Computed values

* hcp osmium, biaxially strained by +3% in the (11-20) plane: LDA (remark: without LO-TO splitting) top optical phonon 179 cm⁻¹
* fluorite-type nickel disilicide: PBE (remark: without LO-TO splitting) top optical phonon 312 cm⁻¹
* SiGe [R-3m]: LAK (remark: without LO-TO splitting) top optical phonon 486 cm⁻¹ [experimental value: Si0.5Ge0.5 (diamond-type random alloy, Fd-3m): highest zone-centre phonon 490 cm⁻¹ (film, 300 K, Raman scattering)]
* Ruddlesden-Popper Ba2PbO4 [I4/mmm], at 10 GPa: PET-OMat-S (machine-learned potential) (remark: without LO-TO splitting) top optical phonon 644 cm⁻¹
* indium mononitride (InN), biaxially strained by +3% in the (0001) plane, cell otherwise fixed: PBE+D3 (remark: without LO-TO splitting) top optical phonon 505 cm⁻¹ [experimental value: InN (F-43m): highest zone-centre phonon 457 cm⁻¹ (film, Raman scattering)]
* fluorite-type strontium difluoride, P = 4 GPa: PBE+D4 (remark: without LO-TO splitting) top optical phonon 303 cm⁻¹ [experimental value: SrF2 (fluorite, Fm-3m) at ambient pressure: highest zone-centre phonon 383 cm⁻¹ (300 K)]
* TiWC [P3m1, #156]: RPBE (remark: without LO-TO splitting) top optical phonon 664 cm⁻¹
* ordered MnSe0.5Te0.5 [P-4m2, #115]: PBEsol (remark: not the ground state; without LO-TO splitting) top optical phonon 212 cm⁻¹
* MnHfSi [P63/mmc]: WC (remark: doubtful; without LO-TO splitting) top optical phonon 402 cm⁻¹
* Al4P2AsSb [Pmm2, #25], biaxially strained by -3% in the (010) plane, cell otherwise fixed: PBEsol (remark: without LO-TO splitting) top optical phonon 441 cm⁻¹
* TaWN2 [Pmm2, #25], biaxially strained by +0.5% in the (010) plane: PBEsol (remark: without LO-TO splitting) top optical phonon 594 cm⁻¹
* CuPt-ordered InP0.5As0.5, uniaxial strain ∥ [0001]: -1%: PBEsol (remark: without LO-TO splitting) top optical phonon 304 cm⁻¹
* magnesium tin nitride (MgSnN2) [Pna21, #33]: PBEsol (remark: without LO-TO splitting) top optical phonon 650 cm⁻¹
* Hf3S5Se, two-dimensional crystal: rev-vdW-DF2 (remark: without LO-TO splitting) top optical phonon 317 cm⁻¹
* La5AlO9 [P3m1]: SevenNet-l3i5 (machine-learned potential) (remark: without LO-TO splitting) top optical phonon 708 cm⁻¹
* ScAl3O6 [R3, #146]: rigid-ion Morse (force field) (remark: without LO-TO splitting) top optical phonon 878 cm⁻¹